DFT results

LaB2O4F (space group Pbca) was studied in r2SCAN, where its highest mode slope equals 6.5 cm-1/GPa, its highest mode Gruneisen parameter equals 0.34, its least Gruneisen parameter of modes from 50 cm-1 equals -1.6 and its bulk modulus equals 82 GPa.

Cu2MgSiSe3S (space group Cm) was studied in r2SCAN, where its highest mode slope equals 8.0 cm-1/GPa, its highest mode Gruneisen parameter equals 1.21, its least Gruneisen parameter of modes from 50 cm-1 equals -1.8 and its bulk modulus equals 70 GPa.

Ca2HfZrO6 (space group P21/c) was studied in r2SCAN, where its highest mode slope equals 4.7 cm-1/GPa, its highest mode Gruneisen parameter equals 0.99, its least Gruneisen parameter of modes from 50 cm-1 equals 0.5 and its bulk modulus equals 166 GPa.

Within r2SCAN, Cu3(AsO4)2 (space group P-1) is found to have a highest mode slope of 1.3 cm-1/GPa, a highest mode Gruneisen parameter of 0.08, a least Gruneisen parameter of modes from 50 cm-1 of -0.6 and a bulk modulus of 50 GPa.

NiB (space group Pnma) was studied in r2SCAN, where its highest mode slope equals 3.1 cm-1/GPa, its highest mode Gruneisen parameter equals 1.08, its least Gruneisen parameter of modes from 50 cm-1 equals 1.08 and its bulk modulus equals 273 GPa.

Hf3GeO8 (space group P-43m) was studied in r2SCAN, where its highest mode slope equals 3.3 cm-1/GPa, its highest mode Gruneisen parameter equals 1.08, its least Gruneisen parameter of modes from 50 cm-1 equals -0.68 and its bulk modulus equals 249 GPa.

Pt5AgP (space group P4/mmm) was studied in r2SCAN, where its highest mode slope equals 3.6 cm-1/GPa, its highest mode Gruneisen parameter equals 2.48, its least Gruneisen parameter of modes from 50 cm-1 equals 2.2 and its bulk modulus equals 221 GPa.

Within r2SCAN, SrSeO3 (space group P21/m) is found to have a highest mode slope of 4.9 cm-1/GPa, a highest mode Gruneisen parameter of 0.34, a least Gruneisen parameter of modes from 50 cm-1 of 0.01 and a bulk modulus of 55 GPa.

Within r2SCAN, ZrOSe (space group P213) is found to have a highest mode slope of 6.3 cm-1/GPa, a highest mode Gruneisen parameter of 1.62, a least Gruneisen parameter of modes from 50 cm-1 of 0.09 and a bulk modulus of 133 GPa.

SrAg2Si2 (space group I4/mmm) was studied in r2SCAN, where its highest mode slope equals 9.0 cm-1/GPa, its highest mode Gruneisen parameter equals 1.69, its least Gruneisen parameter of modes from 50 cm-1 equals 1.48 and its bulk modulus equals 77 GPa.

Nd2Cu2Cd (space group Cmmm) was studied in r2SCAN, where its highest mode slope equals 3.3 cm-1/GPa, its highest mode Gruneisen parameter equals 1.08, its least Gruneisen parameter of modes from 50 cm-1 equals 1.08 and its bulk modulus equals 60 GPa.

Within r2SCAN, VAs (space group Cmcm) is found to have a highest mode slope of 3.5 cm-1/GPa, a highest mode Gruneisen parameter of 1.09, a least Gruneisen parameter of modes from 50 cm-1 of 1.09 and a bulk modulus of 101 GPa.

thenardite-type Ag2SO4 was studied in r2SCAN, where its highest mode slope equals 5.9 cm-1/GPa, its highest mode Gruneisen parameter equals 0.35, its least Gruneisen parameter of modes from 50 cm-1 equals -3.9 and its bulk modulus equals 64 GPa.

Within r2SCAN+U, Fe2Mo3O8 (space group Cmc21) (remark: In frozen waves, with the same functional and other k-points, the mode nearest to the one at 86 cm⁻¹ lies at 97, so that frequency is doubtful) is found to have a highest mode slope of 3.1 cm-1/GPa, a highest mode Gruneisen parameter of 0.67, a least Gruneisen parameter of modes from 50 cm-1 of -16.0 and a bulk modulus of 178 GPa. In experiments on Fe2Mo3O8 (P63mc), the bulk modulus is 138.4 GPa (295 K, synchrotron powder XRD in a diamond anvil cell).

Within r2SCAN, Lu2WO6 (space group P2/c) is found to have a highest mode slope of 3.6 cm-1/GPa, a highest mode Gruneisen parameter of 0.76, a least Gruneisen parameter of modes from 50 cm-1 of -0.3 and a bulk modulus of 178 GPa.

Within r2SCAN, Zr5S8 (space group R-3m) is found to have a highest mode slope of 8.5 cm-1/GPa, a highest mode Gruneisen parameter of 1.66, a least Gruneisen parameter of modes from 50 cm-1 of 0.4 and a bulk modulus of 74 GPa.

BaMnPF (space group P4/nmm) was studied in r2SCAN, where its highest mode slope equals 5.4 cm-1/GPa, its highest mode Gruneisen parameter equals 0.97, its least Gruneisen parameter of modes from 50 cm-1 equals 0.8 and its bulk modulus equals 57 GPa.

Within r2SCAN, Zr3Ta2C5 (space group R-3m) is found to have a highest mode slope of 3.0 cm-1/GPa, a highest mode Gruneisen parameter of 1.23, a least Gruneisen parameter of modes from 50 cm-1 of 1.23 and a bulk modulus of 272 GPa.

Within r2SCAN, Y2HfO5 (space group Pnma) is found to have a highest mode slope of 4.3 cm-1/GPa, a highest mode Gruneisen parameter of 0.92, a least Gruneisen parameter of modes from 50 cm-1 of -0.9 and a bulk modulus of 160 GPa.

MgCd7Te8 (space group F-43m) was studied in r2SCAN+rVV10, where its highest mode slope equals 10.2 cm-1/GPa, its highest mode Gruneisen parameter equals 1.71, its least Gruneisen parameter of modes from 50 cm-1 equals 0.5 and its bulk modulus equals 42 GPa.

Within r2SCAN, CaIn (space group Pm-3m) is found to have a highest mode slope of 7.0 cm-1/GPa, a highest mode Gruneisen parameter of 1.70, a least Gruneisen parameter of modes from 50 cm-1 of 1.7 and a bulk modulus of 38 GPa.

Within r2SCAN, VMn (space group Pm-3m) is found to have a highest mode slope of 3.0 cm-1/GPa, a highest mode Gruneisen parameter of 1.06, a least Gruneisen parameter of modes from 50 cm-1 of 1.06 and a bulk modulus of 90 GPa.

LaAsTe (space group Pnma) was studied in r2SCAN+rVV10, where its highest mode slope equals 2.4 cm-1/GPa, its highest mode Gruneisen parameter equals 0.71, its least Gruneisen parameter of modes from 50 cm-1 equals 0.4 and its bulk modulus equals 64 GPa.

Within r2SCAN, G-phase Mg6Ni16Si7 is found to have a highest mode slope of 4.9 cm-1/GPa, a highest mode Gruneisen parameter of 1.87, a least Gruneisen parameter of modes from 50 cm-1 of 0.9 and a bulk modulus of 165 GPa.